DFT results

## BiLaO$_{4}$ (P2$_{1}$/c, No. 14)
DFT (r2SCAN) results
magnetic moment per atom: 0.00 μB/atom

## NaCa4Hg2TlC16 (P-3m1)
r2SCAN+rVV10 results
heat of formation: -0.13 eV/atom

## Zr$_{2}$Sc$_{2}$GeS$_{8}$ (C2/m, No. 12)
DFT (r2SCAN) results
G: 34 GPa
elastic modulus (E): 82 GPa

## Ba3SiO (Pnma)
DFT (r2SCAN) results
heat of formation: -1.40 eV/atom

## NaTlV$_{2}$O$_{12}$P$_{2}$ (P$\bar{1}$, No. 2)
hybrid DFT (HSE06) results
heat of formation: -2.10 eV/atom

## ZnCu$_{2}$Ir (P4/nmm, No. 129), (104) slab, slab: large
the study of adsorption in BEEF-vdW (on RPBE's structures) results
BEEF-vdW ensemble uncertainty in the O adsorption energy: 0.29 eV
BEEF-vdW uncertainty in the adsorption energy of CO: 0.13 eV
BEEF-vdW error estimate for the adsorption energy of O relative to that of CO: 0.35 eV

## TaSeI (C2/m, No. 12)
vdW-DF-cx results
mean atomic volume: 25.1 Å3/atom

## SrBeF4 (I41/amd)
hybrid DFT (HSE06) results
calculated lowest direct bandgap: 9.86 eV

## Sr3SiO (Pnma)
r2SCAN+rVV10 results
magnetic moment per atom: 0.00 μB/atom

## GaCo$_{11}$ (P$\bar{3}$m1, No. 164)
DFT (r2SCAN) results
bulk elastic modulus: 199 GPa

## Ga2Al4O9 (P3c1)
DFT (r2SCAN) results
mean atomic volume: 8.9 Å3/atom

## Hf$_{14}$MgN$_{14}$Cl$_{14}$ (R$\bar{3}$, No. 148)
DFT (r2SCAN) results
mean atomic volume: 17.4 Å3/atom

## TaSn$_{22}$GdO$_{48}$ (Cmm2, No. 35)
DFT (r2SCAN) results
G: 96 GPa
elastic modulus (E): 248 GPa

## Pt$_{5}$IrGe$_{3}$ (I$\bar{4}$m2, No. 119)
DFT (r2SCAN) results
density: 15.67 g cm⁻³
ΔE vs. competing phases: 10 meV/atom
cohesive energy: 5.61 eV/atom
D(E$_{F}$): 0.27 per eV per atom

## ordered In$_{0.5}$Al$_{0.5}$P (P$\bar{4}$m2, No. 115)
r2SCAN+rVV10 results
magnetic moment per atom: 0.00 μB/atom

## Ti$_{2}$CO (Fd$\bar{3}$m, No. 227)
DFT (r2SCAN) results
heat of formation: -1.96 eV/atom

## TlMgI3 (Pnma)
DFT (r2SCAN) results
magnetic moment per atom: 0.00 μB/atom

## W$_{2}$NbSe$_{2}$S$_{3}$Cl (Pm, No. 6)
HSE06+D3 results
mean atomic volume: 18.0 Å3/atom

## TcTa$_{2}$RhBi$_{12}$O$_{28}$ (P1, No. 1)
hybrid DFT (HSE06) results
calculated band gap: 1.26 eV

## Ba$_{2}$Sr$_{2}$O$_{7}$ (Pmma, No. 51)
G0W0 from r2SCAN results
calculated G₀W₀ quasiparticle band gap: 5.60 eV

## Zr$_{2}$NaNS$_{2}$ (P$\bar{3}$m1, No. 164)
DFT (r2SCAN) results
G: 65 GPa
elastic modulus (E): 160 GPa

## NdLa$_{3}$Si$_{4}$O$_{5}$N$_{6}$ (P2$_{1}$3, No. 198)
DFT (PBEsol) results
mean atomic volume: 14.0 Å3/atom

## SmLiS$_{2}$ (C2/m, No. 12)
DD-r2SCANH results
remark: 4f levels left out
calculated band gap: 3.04 eV

## Nb3N (Pnma)
DFT (r2SCAN) results
bulk elastic modulus: 207 GPa

## HgXe$_{35}$ (P$\bar{6}$m2, No. 187)
rev-vdW-DF2 results
mean atomic volume: 59.5 Å3/atom

## CsSiCl2F3 (R3), (0001) surface
r2SCAN+rVV10 results
surface energy per unit area: 0.07 J/m²

## alpha-AlLiO$_{2}$ (R$\bar{3}$m, No. 166)
PBE0 results
mean atomic volume: 8.0 Å3/atom
lab value: AlLiO2 (P41212): volume 10.52 Å³/atom (diffraction)

## cuprite (Cu$_{2}$O), (221) slab
r2SCAN+U+rVV10 results
surface energy per unit area: 1.00 J/m²

## MnSrO$_{3}$ (Pnma, No. 62)
hybrid DFT (HSE06) results
calculated band gap: 4.19 eV
lab value: MnSrO3 (4H hexagonal perovskite, P63/mmc): band gap 2.5 eV (film, UV-Vis transmission)

## Hf$_{3}$CO$_{4}$ (R$\bar{3}$m, No. 166)
DFT (r2SCAN) results
heat of formation: -2.97 eV/atom

## ZrCs$_{2}$O$_{3}$ (Cmcm, No. 63)
r2SCAN+rVV10 results
calculated band gap: 3.70 eV

## Bi$_{2}$Te$_{3}$ (P$\bar{3}$c1, No. 165)
hybrid DFT (HSE06) results
calculated band gap: 1.14 eV
lab value: Bi2Te3 (rhombohedral tetradymite, R-3m): band gap 0.15 eV (spectroscopy)